DFT results

formula, symmetry, theory, volume [Å³/atom], measured
SrPtP, "P6₃/mmc, #194", r2SCAN+rVV10, 22, -
LiLu₃O₄, "Pm3̄m, #221", DFT (r2SCAN), 12, -
ordered LaIn₀.₂₅Al₀.₇₅, "Amm2, #38", DFT (r2SCAN), 28, -
Na₂GeSeCl₂, "P2₁/m, #11", r2SCAN+rVV10, 23, -
BaPbS₂, "P4/mmm, #123", r2SCAN+rVV10, 29, -
Mg₂Al₂Se₅, "P3̄m1, #164", hybrid DFT (HSE06), 24, -
Ge2TeSe, P21/m, r2SCAN+rVV10, 26, -
Li2TiWO6, Pc, DFT (r2SCAN), 10, -
TaCBr, "Pmmn, #59", r2SCAN+rVV10, 20, -
CuHg₂S₂I, "Cmc2₁, #36", r2SCAN+rVV10, 26, -
Li₂SrGeO₄, "I4̄2m, #121", DFT (r2SCAN), 12, -
SrSeS, "Ima2, #46", HSE06+D3, 24, -
BaGaBi, P-3m1, r2SCAN+rVV10, 34, -
IrPS, "P2₁3, #198", DFT (r2SCAN), 15, -
Se, "P3̄m1, #164", r2SCAN+D4, 24, "Se (P21/c): volume = 29.25 Å³/atom (150 K, diffraction)"
Na₂AgTaO₄, "P2/c, #13", DFT (r2SCAN), 13, -
LiMgPdZn, "F4̄3m, #216", DFT-PBEsol, 15, -
CaIn₂P₂, "P6₃/mmc, #194", r2SCAN+rVV10, 24, "volume = 24.39 Å³/atom (90 K, diffraction)"
YMgCdIn, "Pmmm, #47", DFT (r2SCAN), 24, -
Ga₃Te₄Cl, "P2₁/m, #11", r2SCAN+rVV10, 31, -
La₃AlCl₂, "P4/mmm, #123", r2SCAN+rVV10, 36, -
ScAl₃, "I4/mmm, #139", DFT (r2SCAN), 17, -
BaAc₃Au₄, "Pm, #6", r2SCAN+rVV10, 30, -
B2 NbRu, -, DFT (r2SCAN), 16, volume = 16.14 Å³/atom (diffraction)
LiTl₂GaF₆, "R3̄m, #166", DFT (r2SCAN), 14, -
CdTc₂O₇S, "P3m1, #156", DFT (r2SCAN), 20, -
SrCdIn, Pnma, DFT (r2SCAN), 29, -
Sr₂CuO₂Br, "R3̄m, #166", optB86b-vdW, 22, volume = 22.21 Å³/atom (diffraction)
ordered ZnSiSb₀.₇₅As₁.₂₅, "P1, #1", DFT (r2SCAN), 24, -
TlCuTa₂Se₄, "R3m, #160", DFT (r2SCAN), 21, -
Zr₄CON₂, "R3̄m, #166", DFT (r2SCAN), 12, -
CsCuF₄, "I4/mcm, #140", r2SCAN+rVV10, 19, -